Simulation summary

With SCAN, we obtain for Pt in R-3m, rhombohedral a cell volume per atom of 15 Å³/atom. Experimentally, Pt (Fm-3m) has a volume of 15.08 Å³/atom (diffraction).